Computed values

BaLa₂Cu₂O₆ (I4/mmm) / PBE+D3 / computed band gap: 0.00 eV
Ga2AlAs3 (Imm2), +0.75% biaxial strain in the (001) plane / GFN1-xTB (tight binding) / volume: 23.4 Å³ per atom
Sr₂NbSnO₆ (P4/mmm) / CHGNet 0.3.0 (machine-learned potential) / bulk modulus: 152 GPa
SrPbTi₂O₆ (I-42m), at 12 GPa / PBEsol / lattice constant a: 5.406 Å / lattice constant c: 7.725 Å / density: 7.157 g/cm³ / mean distance to the nearest neighbour: 2.054 Å / shortest distance from O to its first shell of neighbours: 1.924 Å / longest distance from O to its first shell of neighbours: 1.931 Å
Rb₄MnGe₂O₇ (P-1) / PBE+U / formation energy: -2.02 eV per atom
AgP₂BiSe₆, nanosheet / PW91 (remark: doubtful) / electron affinity: 4.35 eV
Sr2TiZrO6 (P4/mmm) / rigid-ion Morse (force field) / volume: 13.3 Å³ per atom
Mg₂TiSiO₆ (R-3), R-3 order with 0% unlike pairs / rigid-ion Morse (force field) / energy relative to the R3 order: 0.718 meV/atom
Ga₅Al₃Se₈ (P3m1), -1% biaxial strain in the (0001) plane / PBE+D3(BJ) / lowest optical phonon at the zone centre (negative if imaginary): 13.36 cm⁻¹
GeS2, sheet / PBEsol / ionization energy: 5.59 eV
Zr₂CoAg (Amm2), -1% biaxial strain in the (010) plane / PBE / longest distance from Ag to its first shell of neighbours: 3.374 Å / strain normal to the (010) plane: 1.458 %
SrAg4AsBi (R3m) / SevenNet-0 (machine-learned potential) / volume: 23.6 Å³ per atom
YScAlN3 (Cm) / PBEsol / volume: 11.5 Å³ per atom
TaNbP₂ (Imm2) / PET-OMAD-S (machine-learned potential) / energy relative to the Pmm2 order with 25% unlike pairs: -1.517 meV/atom
Al₄Se₃S (P3m1) / r2SCAN+D4 / volume: 24.3 Å³ per atom
tricobalt boride (P-3m1) / PBE / mean Fermi velocity: 2.935 10⁵ m/s / spin polarisation near the Fermi level: -50.72 % / largest spin moment on one atom: 1.674 μB / Drude plasma energy (mean over directions): 5.602 eV / Drude plasma energy (in the basal plane): 5.720 eV / Drude plasma energy (along c): 5.359 eV; vs observed: Co3B (Pnma): ordered moment = 1.116 μB (for Co, saturation magnetization)
distorted 1T-niobium ditelluride, +1.6% biaxial strain in the (001) plane, other dimensions held / PBE+D3(BJ) / density of states within about 0.2 eV of the Fermi level: 0.415 states/eV per atom / energy relative to the unstrained cell: 4.345 meV/atom / mean in-plane stress, positive in tension: 1.984 GPa
Ge₃SiO₈ (Cmmm) / PBE / longest distance from O to its first shell of neighbours: 1.951 Å
barium diselenide (I4/mmm) / PBE+D3(BJ) / computed band gap: 0.98 eV
bismuth oxyselenide (I4/mmm), -3% uniaxial strain along [001] / PBEsol / mean transverse strain: 0.647 %
Fe₅Co₆Pt₂Ni (P4mm) / r2SCAN / density of states within about 0.4 eV of the Fermi level: 0.506 states/eV per atom / spin polarisation near the Fermi level: -48.74 % / largest spin moment on one atom: 3.003 μB
copper scandium oxide (P4/mmm) / RPBE+U / density of states within about 0.2 eV of the Fermi level: 0.304 states/eV per atom / mean Fermi velocity: 4.861 10⁵ m/s
RbLiMgF₄ (P4/mmm), at 8 GPa / r2SCAN / hole mass (harmonic mean over directions): 2.427 m_e
SnWO5 (Pmn21) / PBEsol (remark: doubtful: it includes the strain energy of another functional's geometry) / formation energy: -1.75 eV per atom
TiTaAlC (P63mc) / r2SCAN / formation energy: -0.77 eV per atom
Co₃Cu (P-6m2) / SevenNet-0 (machine-learned potential) / lowest optical phonon at the zone centre (negative if imaginary): 44.80 cm⁻¹
CoNi2Fe (P4/mmm) / EAM (force field) / volume: 11.1 Å³ per atom
B2PN, sheet, -3% biaxial strain in its plane / GFN1-xTB (tight binding) (remark: without LO-TO splitting) / highest zone-center phonon: 1344 cm⁻¹
ThAl₂ (P6/mmm), +2.4% uniaxial strain along [0001] / PBEsol / volume: 23.0 Å³ per atom; vs observed: unstrained ThAl2 (P6/mmm): volume = 23.13 Å³/atom (diffraction)
ZrGe2O6 (C222) / PBEsol / computed smallest direct gap: 4.150 eV
SnGe₃SSe₃ (Pm), +2.4% uniaxial strain along [010] / LDA / volume: 21.9 Å³ per atom
Pb₂SrP₂O₈ (R-3m) / PBEsol (remark: doubtful) / hole mass (harmonic mean over directions): 2.400 m_e